{"formula": "ErTlSe₂", "sg": "R3̄m, rhombohedral", "xc": "HSE03", "magnetic moment [μB per atom]": 0.75}
{"formula": "Fe₂RhCo", "sg": "Cmmm, orthorhombic", "xc": "DFT (PBEsol)", "magnetic moment [μB per atom]": 2.09}
{"formula": "MnBi₂S₄", "case": "free-standing 2D crystal", "xc": "DFT (LDA)", "magnetic moment [μB per atom]": 0.71}
{"formula": "Ti3VO8", "sg": "P-4m2", "xc": "DFT (r2SCAN)", "magnetic moment [μB per atom]": 0.08}
{"formula": "MnFe2Ga", "sg": "I4/mmm", "xc": "DFT (r2SCAN)", "magnetic moment [μB per atom]": 0.79}
{"formula": "VSn₂S₃Se₃", "sg": "P3m1, trigonal", "xc": "DFT (r2SCAN)", "magnetic moment [μB per atom]": 0.11}
{"formula": "perovskite TlMnF₃", "case": "+2.25% uniaxial deformation along [001], cell otherwise fixed", "xc": "r2SCANh", "magnetic moment [μB per atom]": 0.00}
{"formula": "FeVO₄", "sg": "Cmcm, orthorhombic", "xc": "DFT (r2SCAN)", "remark": "not the ground state", "magnetic moment [μB per atom]": 0.83}
{"formula": "FeSi", "sg": "P6₃/mmc, hexagonal", "case": "wurtzite input cell", "xc": "DFT (PBE)", "magnetic moment [μB per atom]": 0.72, "experiment": "FeSi (phase not stated): saturation moment per atom 0.1 μB (5 K, disordered alloy, per Fe atom, magnetisation measurements)"}
{"formula": "L12 MnNi₃", "xc": "WC", "magnetic moment [μB per atom]": 1.10, "experiment": "saturation moment per atom 1.1 μB (Cu3Au type, 0 K, ordered state)"}
{"formula": "CuIn₂SnO₆", "sg": "P6̄m2, hexagonal", "xc": "DFT (LDA)", "magnetic moment [μB per atom]": 0.10}
{"formula": "kappa-Fe₃AlC", "sg": "Pm3̄m, cubic", "xc": "DFT (r2SCAN)", "magnetic moment [μB per atom]": 1.22}
{"formula": "double perovskite Sr₂NiMoO₆", "sg": "I4/m, tetragonal", "case": "+3% uniaxial deformation along [100], cell otherwise fixed", "xc": "DFT (r2SCAN)", "magnetic moment [μB per atom]": 0.20}
{"formula": "PdNi₃", "sg": "P4/mmm, tetragonal", "xc": "LDA (VWN)", "magnetic moment [μB per atom]": 0.54, "experiment": "Ni0.75Pd0.25 (alloy, Fm-3m): saturation moment per atom 0.59 μB"}
{"formula": "FePtNi2", "sg": "Pmm2", "xc": "PW91", "magnetic moment [μB per atom]": 1.18}
{"formula": "WMn", "sg": "Cmmm, orthorhombic", "case": "[100], [001] shear strain component = +2.25%", "xc": "DFT (PBE)", "magnetic moment [μB per atom]": 0.66}